crystal & symmetry & system & experiment & functional & remark & result \\
\hline
ordered ZnSe$_{0.5}$Te$_{0.5}$ & Pmn2$_1$ & (100)-oriented surface, 6.2 Å thick film & - & DFT-PBEsol & - & surface formation energy 0.32 J m-2 \\
PtNiGe$_2$ & Pmn2$_1$ & - & - & DFT-PBEsol & - & enthalpy of formation -0.43 eV/atom \\
ordered Cd$_{0.25}$Mg$_{0.25}$Zn$_{0.5}$O & Pm & - & - & MACE-MPA-0 (machine-learned potential) & - & average volume per atom 13.4 Å³/atom \\
MnAu$_2$Al & Fm$\bar{3}$m & - & - & DFT-PBEsol & - & density of states within about 0.4 eV of the Fermi energy 0.389 states/eV per atom; spin polarization near the Fermi level -26.67 %; largest on-site spin moment 3.950 μ_B \\
stage-1 LiC$_6$ & - & neutral oxygen interstitial ($\mathrm{O_{i}}$), 42-atom cell, Li-rich growth conditions & - & r2SCAN+D4 & doubtful: it includes the strain energy of another functional's geometry & E$_f$ -0.32 eV \\
GeSb$_2$S$_4$ & - & neutral vacancy on the germanium sublattice (VGe) in a sheet, supercell of 28 atoms & - & PBE0@PBE & doubtful & CBM depth below vacuum 5.12 eV \\
Al6As3PSb2 & C2 & - & - & DFT-PBEsol & - & electron band mass 0.32 m₀ \\
RhCo & R$\bar{3}$m & (10$\bar{1}$0)-oriented surface, 5.3 Å thick film & - & DFT-PBE & - & surface formation energy 2.21 J m-2 \\
rhombohedral bismuth iodide & - & nanosheet, number of layers: 1 & BiI3 (R-3): ionisation energy = 6 eV (film, ultraviolet photoelectron spectroscopy) & PBEsol+D3 & - & valence band maximum below the vacuum level 6.48 eV \\
RhAl$_3$ & Pm$\bar{3}$m & (111)-oriented surface, 17.7 Å thick film & - & WC & - & density of states within about 0.2 eV of the Fermi energy 0.278 states/eV per atom \\
niobium disulphide & P6$_3$/mmc & neutral vacancy on the sulfur sublattice (VS), 24-atom cell, S-rich growth conditions & - & SevenNet-0 (machine-learned potential) & doubtful: it includes the strain energy of another functional's geometry & E$_f$ 2.19 eV \\
ordered MgSi$_{0.25}$Ge$_{0.75}$N$_2$ & P1 & - & - & DFT-PBEsol & doubtful: it includes the strain energy of another functional's geometry & enthalpy of mixing ΔH$_{mix}$ from the Pna21 end members MgGeN$_2$ and MgSiN$_2$ 3.451 meV per atom \\
HfSn$_3$Zr$_4$S$_{16}$ & C2/m & - & - & PET-MAD-S 1.6+D3(BJ) (machine-learned potential) & - & Hill-averaged shear modulus G$_H$ 21.32 GPa; Young's modulus E in the Hill approximation 53.06 GPa; maximum phonon frequency at Γ (simulation cell) 341.6 cm-1; enthalpy of mixing ΔH$_{mix}$ from the P2/m end members HfZrS$_4$ and SnZrS$_4$ 3.251 meV per atom; VRH Poisson's ratio 0.244 \\
Ga$_3$Al$_2$N$_2$P$_3$ & Cm & neutral gallium-on-aluminum antisite defect (GaAl) (next to 1 N), pure-element reservoirs, 30-atom supercell & - & MACE-MPA-0 (machine-learned potential) & - & E$_f$ 0.86 eV \\
ordered YTa$_{0.5}$Nb$_{0.5}$O$_4$ & C2 & nitrogen-on-oxygen substitution (NO) (site 2 of 4), with 12.5% nitrogen & - & mBJ & - & cell spin magnetic moment 1 μ_B; largest on-site spin moment 0.572 μ_B \\
SnMoS$_4$ & C2/m & nanosheet, number of layers: 1 & - & PBE+D3(BJ) & - & cleavage energy 0.44 J m-2 \\
Na3AsS4 & I-43m & (001) surface, 14.0 Å film & - & DFT-PBEsol & - & valence band maximum below the vacuum level 5.95 eV \\
WC-type niobium mononitride & - & bismuth-on-niobium substitution (BiNb), with 25% bismuth & - & DFT-PBEsol & - & unit cell dimension a 3.035 Å; unit-cell edge length c 2.985 Å; mean distance between the dopant and its 6 nearest neighbours 2.426 Å; per-atom volume change ΔV/V$_0$ 11.99 % \\
ordered Sc$_{0.5}$Al$_{0.5}$N & R3m & (11$\bar{2}$0)-oriented surface, 11.5 Å thick film & - & DFT-PBE & - & surface formation energy 1.33 J m-2 \\
boron antimonide & F$\bar{4}$3m & neutral vacancy on the antimony sublattice (VSb), 32-atom cell, B-rich growth conditions & - & PBE+D3(BJ) & doubtful: it includes the strain energy of another functional's geometry & E$_f$ 6.46 eV \\
ordered ZnS$_{0.5}$Se$_{0.5}$ & P3m1 & (11$\bar{2}$0)-oriented surface, 3.9 Å thick film & - & HSE06@PBE & - & theoretical E$_{gap}$ 4.02 eV \\
ordered Ge$_{0.25}$Si$_{0.75}$ & R3m & (11$\bar{2}$0)-oriented surface, H-terminated 3.9 Å slab & - & DFT-PBEsol & - & theoretical E$_{gap}$ 2.04 eV \\
cubic dimagnesium germanide & - & indium-on-germanium substitution (InGe), 1-in-8 replacement & - & DFT-PBE & - & theoretical ε(lowest unoccupied) − ε(highest occupied) 0.000 eV \\
TaSiC$_2$ & P6$_3$mc & (11$\bar{2}$0)-oriented surface, 4.8 Å thick film & - & DFT-PBE & - & mean NN distance 1.902 Å; geometric slab thickness excluding atomic radii 3.402 Å; shortest interatomic contact 1.828 Å \\